First-principles data

- Li2HfWS6 [R3]: optB86b-vdW hole mass (harmonic mean over directions) 1.006 m_e
- rhombohedral Zn4SnSe4Te [R3m, No. 160]: rev-vdW-DF2 hole mass (harmonic mean over directions) 0.564 m_e
- tetragonal Cu2ZnPbS4 [I-42m, No. 121]: r²SCAN density of states within about 0.2 eV of the Fermi level 0.243 states/eV per atom, energy relative to the I-4 structure 0.97 meV/atom
- LiNbO3 [Amm2]: PET-OMat-S (machine-learned potential) volume 13.0 Å³/atom [experiment: LiNbO3 (R3c): volume = 10.63 Å³/atom (293 K, diffraction)]
- tetragonal ordered Ga0.5In0.5N [P4/mmm, No. 123]: GGA-PBEsol elastic constant C33 303.0 GPa, elastic constant C44 146.3 GPa
- rhombohedral MgSiN2 [R3m, No. 160]: GGA-PBE (remark: without LO-TO splitting) highest zone-center phonon 1031 cm-1 [experiment: MgSiN2 (wurtzite-derived orthorhombic, Pna21): highest zone-centre phonon = 1026 cm⁻¹ (powder, Raman)]
- tetragonal Au5HBr4 [I4/mmm, No. 139]: DFT-LDA volume 23.8 Å³/atom
- tetragonal MgSn3O4 [P4mm, No. 99], under 0.5 GPa pressure: rev-vdW-DF2 change in volume -2.486 %
- Ag2TaNbO6 [R-3]: GGA-PBE (remark: doubtful) hole mass (harmonic mean over directions) 1.712 m_e
- tausonite (SrTiO3): PBEsol0 theoretical band gap 3.96 eV [experiment: band gap = 3.2 eV (298 K)]
- 2H-SiC [P63mc], started as wurtzite: HSEsol theoretical smallest direct gap 4.940 eV [experiment: SiC (cubic, F-43m): smallest direct gap = 6.0 eV (300 K)]
- α-quartz GeO2: GGA-PBE volume 14.2 Å³/atom [experiment: volume = 13.53 Å³/atom (diffraction)]
- trigonal TaCrMo4N6 [P3m1, No. 156]: DFT-LDA density of states within about 0.4 eV of the Fermi level 0.531 states/eV per atom, largest spin moment on one atom 0.002 μB
- rhombohedral MnZrO3 [R3c, No. 161]: r²SCAN (remark: doubtful) electron effective mass 2.06 m_e
- L12 Ni3Pt: GGA-PBEsol density 13.21 g/cm³, mean distance to the nearest neighbour 2.546 Å, lattice constant a 3.600 Å, mean distance from the Ni site to its 12 nearest neighbours 2.546 Å [experiment: a = 3.646 Å (295 K)]
- rhombohedral SbI3 [R-3], +3% biaxial strain in the (0001) plane, other dimensions held: PBE+D3(BJ) theoretical smallest direct gap 1.992 eV [experiment: unstrained SbI3 (R-3): band gap = 2.3 eV]
- NiCuAl [P3m1]: EAM (force field) (remark: doubtful: it relaxed to a cell whose proportions differ from the given one's by over 8%) bulk modulus 67 GPa
- ferroelectric orthorhombic ZrO2, +2% biaxial strain parallel to (100), zero out-of-plane strain: GGA-PBEsol hole mass (harmonic mean over directions) 1.837 m_e, energy relative to the unstrained cell 13.20 meV/atom, mean in-plane stress, positive in tension 9.689 GPa
- hexagonal Nb5MoN6 [P-6m2, No. 187]: GGA-PBE density of states within about 0.4 eV of the Fermi level 0.195 states/eV per atom
- Mg4SnSe4Te [R3m]: rev-vdW-DF2 electron effective mass 0.26 m_e
- tetragonal GdRh4Al2Ge4 [I-42m, No. 121]: PBE+U largest spin moment on one atom 6.900 μB
- Mg2Cd3Te5 [R3m], +2% uniaxial strain along [0001]: GGA-PBEsol electron effective mass 0.10 m_e
- cubic Zn3Sb2 [Pn-3m, No. 224]: GGA-PBEsol volume 24.2 Å³/atom
- hexagonal Fe2SbTe [P-6m2, No. 187]: HSE largest spin moment on one atom 2.526 μB